Computed values

1. C₂GeSi₃ (space group Imm2), -1% biaxial strain parallel to (001): PET-OMat-S (machine-learned potential) average volume per atom 13.2 Å³/atom
2. BaFe₂N₂O₈ (space group P1): r2SCAN total magnetic moment per atom 0.61 μB per atom
3. AlGa₃N₃P (space group P3m1): PBE average volume per atom 13.5 Å³/atom
4. B₄CoIr₁₀Mg₄Ni (space group P4/m): r2SCAN total magnetic moment per atom 0.21 μB per atom
5. cobalt (Co) (space group Fm3̄m): PBE N(E) within ~0.2 eV of E_F 1.189 states/eV per atom, average electron speed at the Fermi level 3.695 10⁵ m/s, spin polarization P close to the Fermi level -74.44 %, polycrystalline shear modulus in the Voigt-Reuss-Hill approximation 101.1 GPa, polycrystalline Young's modulus (Hill) 261.4 GPa, single-crystal elastic constant C11 291.3 GPa [experiment: Young's modulus = 199.7 GPa (β (fcc), 298 K), C11 = 225 GPa (298 K); Co (P63/mmc): shear modulus = 77.5 GPa (0 K)]
6. Co₆Nb₇ mu phase, uniaxially strained by +1% along [0001]: PET-MAD-S 1.6 (machine-learned potential) average volume per atom 14.3 Å³/atom
7. AlAsGaN (space group P3m1): PBEsol average volume per atom 16.1 Å³/atom
8. LuO₇ScSi₂ (space group C2): PBE formation energy per atom -3.14 eV per atom
9. B₂TaV (space group R3̄m): PET-OMat-S (machine-learned potential) formation energy per atom -0.51 eV per atom
10. CHf₄N₃ (space group C2/m), ordered C2/m structure with 38% unlike-atom pairs: AM05 (remark: doubtful: it includes the strain energy of another functional's geometry) formation energy per atom -1.67 eV per atom
11. SeSnTe, two-dimensional crystal: r2SCAN+D3(BJ)-ATM (remark: doubtful) CBM depth below vacuum 5.15 eV
12. O₁₂S₃Sn₂ (space group R3̄), -1% biaxial strain parallel to (0001): rev-vdW-DF2 average volume per atom 14.2 Å³/atom